C18H20O4 (P-1): calculated and measured properties

Volume
- expt.: 9.01 Å³/atom (293 K, diffraction)
- expt.: 9.08 Å³/atom (293 K, diffraction)
- calculated, r2SCAN+rVV10: 8.3 Å³/atom